Computed values

With PET-OMat-S+D3(BJ) (machine-learned potential), we obtain for NdOI in P4/nmm, tetragonal a volume of 25.0 Å³/atom.

With DFT (LDA), we obtain for Sn2Ge2Te3Se in Pm, monoclinic a volume of 27.4 Å³/atom.

Calculations on metallic silver (Ag) with DFT-PBE yield a volume of 17.8 Å³/atom. In the lab, Ag (Fm-3m) shows a volume of 17.06 Å³/atom (diffraction).

With DFT-PBE, we obtain for Si2CGe (11-20) in R3m, rhombohedral (d_slab = 3.5 Å) (remark: doubtful: it includes the strain energy of another functional's geometry) a surface energy of 0.78 J m⁻².

With DFT (LDA), we obtain for phenacite-type trigermanium tetranitride a ΔEf of -0.47 eV atom⁻¹. Measurements on Ge3N4 (phase not stated) find a formation enthalpy of -15.7 kcal/mol (298 K).

With HSE06@PBE, we obtain for Ba2PCl (11-20) in R-3m, rhombohedral (d_slab = 11.4 Å) a calculated band-gap energy of 1.47 eV.

With DFT-r2SCAN, we obtain for B20 ruthenium monosilicide a volume of 13.0 Å³/atom.

With SevenNet-0 (machine-learned potential), we obtain for SnSiO4 in C2, monoclinic a Debye characteristic temperature from elastic data of 305.2 K.